DFT results

DFT (LDA) run on tetragonal PtCd2Zn (P4/mmm, tetragonal), under uniaxial strain of -1% in the [001] direction (remark: doubtful) finished: energy difference ΔE with respect to the unstrained lattice = 0.098 meV per atom
PBE+U run on Li5MnF8 (Cmmm) finished: largest atomic spin magnetic moment = 3.810 μ_B
Stillinger-Weber (force field) run on trigonal Hg2Cd4Se3Te3 (P3m1, trigonal) finished: single-crystal elastic constant C44 = 19.36 GPa, Voigt-Reuss-Hill Poisson ratio ν_VRH = 0.303, longitudinal wave velocity of the polycrystalline aggregate = 3.377 km s⁻¹, transverse elastic wave velocity in the polycrystal = 1.794 km s⁻¹, elastic Debye temperature θ_D = 190.5 K
DFT-r2SCAN run on orthorhombic BaSr2Ti3O9 (Cmmm, orthorhombic) finished: V/N = 12 Å^3/atom
DFT (LDA) run on tetragonal YScPb (I4/mmm, tetragonal), at the lattice parameters of YScGe finished: DOS near E_F (about ±0.2 eV) = 1.228 states/eV per atom
DFT-PBE run on zabuyelite (Li2CO3) (C2/c), -2.25% biaxial strain in the (100) plane finished: V/N = 10 Å^3/atom [observed: unstrained Li2CO3 (C2/c): volume = 9.74 Å³/atom (diffraction)]
vdW-DF2 run on fluorite-type CoSi2 (Fm-3m), -0.8% biaxial strain in the (001) plane finished: DOS near E_F (about ±0.2 eV) = 0.394 states/eV per atom, mean Fermi velocity ⟨v_F⟩ = 6.779 10⁵ m/s, energy difference ΔE with respect to the unstrained lattice = 0.658 meV per atom, ⟨σ_∥⟩ (tension positive) = -1.124 GPa
MACE-MPA-0 (machine-learned potential) run on CoAl2 (P-3m1), at 8 GPa finished: minimum optical phonon frequency ω_min at the Γ point (imaginary modes negative) = 185.1 cm^-1
DFT (LDA) run on tetragonal Al3As2Sb (I-4m2, tetragonal) finished: harmonic mean of the directional hole effective masses = 0.195 m0
DFT-PBE run on trigonal La2YAl3O9 (P-3m1, trigonal) finished: formation energy from the elements = -3.2 eV per atom
DFT-PBEsol run on cubic YPd3B (Pm-3m, cubic) finished: DOS near E_F (about ±0.2 eV) = 0.618 states/eV per atom
DFT-PBEsol run on hcp Cu (remark: without LO-TO splitting) finished: maximum zone-center phonon frequency (no LO-TO splitting) = 264 cm^-1
DFT-PBEsol run on monoclinic TiNbGeSi3 (C2, monoclinic), under uniaxial strain of +1% in the [100] direction finished: D(E_F) = 0.249 states/eV per atom, energy difference ΔE with respect to the unstrained lattice = 1.431 meV per atom, axial stress under uniaxial loading (tensile positive) = 3.198 GPa
DFT (LDA) run on monoclinic ordered CsCdSbSe0.5S2.5 (Cm, monoclinic) finished: electron band mass = 0.29 m0
DFT-PBEsol run on monoclinic GeAs2S2Te2 (Cm, monoclinic) (remark: doubtful: the result may have an error that comes from the set-up or the analysis) finished: d_max from As to its first coordination shell = 3.228 Å
DFT-PBEsol run on orthorhombic ordered Ge0.25Si0.75O2 (Cmmm, orthorhombic), (001) plane strained biaxially by +0.8% finished: a-axis lattice constant = 6.034 Å, b = 6.082 Å, unit-cell parameter c = 5.451 Å, density ρ = 4.729 g/cm^3, average distance from each atom to its closest neighbor = 1.782 Å, shortest bond length from O to its first coordination sphere = 1.764 Å
DFT-r2SCAN run on rhombohedral ScZnInO4 (R3m, rhombohedral), (11-20) plane strained biaxially by +0.75% finished: harmonic mean of the directional hole effective masses = 1.886 m0, energy difference ΔE with respect to the unstrained lattice = 0.844 meV per atom, ⟨σ_∥⟩ (tension positive) = 1.584 GPa
SevenNet-l3i5 (machine-learned potential) run on Pt2Ni2Ga3Al3 (Pm) finished: formation energy from the elements = -0.7 eV per atom
PBE+U run on rhombohedral Ag3CoF6 (R-3, rhombohedral) finished: a-axis lattice constant = 9.836 Å, unit-cell parameter c = 11.29 Å
DFT-PBE run on NaLuO2 (R-3m) finished: density ρ = 7.035 g/cm^3, average distance from each atom to its closest neighbor = 2.327 Å, a-axis lattice constant = 3.354 Å, unit-cell parameter c = 16.72 Å, mean Na-site bond distance (CN = 6) = 2.522 Å [observed: a = 3.334, c = 16.549 Å (powder XRD)]
DFT (LDA) run on rhombohedral La2ScAlO6 (R-3, rhombohedral) finished: mean high-frequency relative permittivity = 4.983, polarization-averaged long-wavelength refractive index = 2.232, refractive index difference n_e − n_o = -0.069
DFT-PBEsol run on wurtzite BN, biaxially strained by +3% in the (0001) plane, cell otherwise fixed finished: minimum optical phonon frequency ω_min at the Γ point (imaginary modes negative) = 464.4 cm^-1, mean high-frequency relative permittivity = 4.632 [observed: unstrained BN (cubic): electronic permittivity = 4.5 (polycrystal, 298 K, hot-pressed compact of crystallites, infrared reflectivity oscillator analysis)]
DFT (LDA) run on tetragonal La3Si2 (P4/mbm, tetragonal), (001) plane strained biaxially by -2.4% finished: V/N = 25 Å^3/atom
DFT-PBE run on BeSO4 (I-4), at 2 GPa finished: total (electronic + ionic) dielectric constant = 4
PET-MAD-S 1.6 (machine-learned potential) run on monoclinic ordered CuIn0.5Ga0.5O2 (P2/m, monoclinic), -3% uniaxial deformation along [100], cell otherwise fixed finished: minimum optical phonon frequency ω_min at the Γ point (imaginary modes negative) = 44.44 cm^-1
DFT-PBEsol run on L21 MnFe2Al (remark: not the ground state) finished: mean Fermi velocity ⟨v_F⟩ = 1.183 10⁵ m/s, Hill shear modulus = 140.7 GPa, Young's modulus E in the Hill approximation = 348.7 GPa, single-crystal elastic constant C11 = 350.9 GPa, single-crystal elastic constant C12 = 158.6 GPa, single-crystal elastic constant C44 = 181.6 GPa
DFT-PBE run on tetragonal Ga3PAs2 (I-4m2, tetragonal), at the lattice parameters of Al3PAs2 (remark: doubtful) finished: total (electronic + ionic) dielectric constant = 16
MACE-MPA-0 (machine-learned potential) run on cubic BaCaLaAsO6 (F-43m, cubic) finished: formation energy from the elements = -2.6 eV per atom
AM05 run on hexagonal TaNb5N6 (P-62m, hexagonal), (0001) plane strained biaxially by +1.6% finished: DOS near E_F (about ±0.4 eV) = 0.227 states/eV per atom
PET-MAD-S 1.6 (machine-learned potential) run on tetragonal K2TaBiO6 (P4/mmm, tetragonal) finished: minimum optical phonon frequency ω_min at the Γ point (imaginary modes negative) = -155.3 cm^-1
DFT-PBE run on orthorhombic Mg2NbO4 (Imma, orthorhombic), at the lattice parameters of Mg2TiO4 finished: average distance from each atom to its closest neighbor = 1.965 Å, mean Nb-site bond distance (CN = 6) = 2.067 Å
GW (G0W0@PBE) run on trigonal CdCl2 (P-3m1, trigonal) finished: theoretical smallest direct gap = 5.501 eV [observed: CdCl2 (R-3m): band gap = 6.4 eV (single crystal, near-normal-incidence reflectance)]